formula & space group & system & theory & remark & result & measured \\
\hline
tetragonal Bi1 Br1 O4 Sc2 & #123 & (101) surface plane, 3.6 Å thin film & GGA-PBEsol & - & electron affinity 3.4 eV & - \\
monoclinic Bi2 In1 Sb1 Te6 & #6 & 2D slab, N = 2 layers & r2SCAN+D4 & doubtful & electron affinity 5.1 eV & - \\
orthorhombic Al4 Ba1 & #71 & V$_{Al}^{0}$ defect (5-fold site), biaxially strained by -3% in the (100) plane, supercell of 25 atoms, barium-rich & MACE-MPA-0 (machine-learned potential) & - & formation energy 0.8 eV & - \\
AlSb & F-43m & (110) surface, 17.6 Å film & GGA-PBE & - & electron affinity 4.1 eV & electron affinity = 3.6 eV ((110) face, photoelectric threshold minus the band gap) \\
CdZnSSe & Pmc21 & neutral S-on-Se antisite, 32-atom cell, from the pure elements & GGA-PBEsol & - & formation energy -0.2 eV & - \\
cubic V$_4$GaS$_8$ & - & (001) surface plane, 9.6 Å thin film & r²SCAN & - & magnetic moment 0.4 μB per atom & - \\
galena (lead(II) sulfide) & - & (110) surface plane, 12.5 Å thin film & GGA-PBEsol & - & surface energy 0.4 J/m² & - \\
tetragonal Cd1 Pb1 S1 Se1 & #119 & - & r²SCAN & - & volume 25 Å³ per atom & - \\
hexagonal As1 Pt1 Sr1 & #194 & (11-20) surface plane, 6.5 Å thin film & GGA-PBE & doubtful & density of states within about 0.4 eV of the Fermi level 0.906 states/eV per atom & - \\
WC-type niobium mononitride & - & - & RPBE & doubtful: it includes the strain energy of another functional's geometry & formation energy -1.0 eV per atom & NbN (phase not stated): formation enthalpy = -235.1 kJ/mol (298 K) \\
orthorhombic Mo1 P1 Ti1 & #31 & W$_{Mo}$ defect (7-fold site), 25% W substitution & GGA-PBEsol & - & density of states within about 0.4 eV of the Fermi level 0.567 states/eV per atom & - \\
cubic cesium zirconium iodide & - & (111) surface plane, 13.3 Å thin film & MACE-MPA-0 (machine-learned potential) & - & surface energy 0.0 J/m² & - \\
Pt & Fm-3m & Zn substituting for Pt, 1 in 27 & AM05 & - & density of states within about 0.4 eV of the Fermi level 1.371 states/eV per atom & - \\
CaCrF4 & I4/mcm & Cl substituting for F, 1 in 16 & GGA-PBEsol & - & net spin moment of the cell 16 μB; largest spin moment on one atom 3.424 μB & - \\
hexagonal S2 Se2 Ta1 W1 & #187 & Nb$_{Ta}$ defect, substitution level 1/4 & PET-MAD-S 1.6 (machine-learned potential) & doubtful: it includes the strain energy of another functional's geometry & substitution energy 0.0 eV & - \\
β-gallium(II) sulfide & - & 2D slab, N = 4 layers & PBE0@PBE & - & calculated band gap 3.2 eV & GaS (beta-GaS, hexagonal layered, P63/mmc): band gap = 2.44 eV (few layers, 10.3 nm, spectroscopic imaging ellipsometry) \\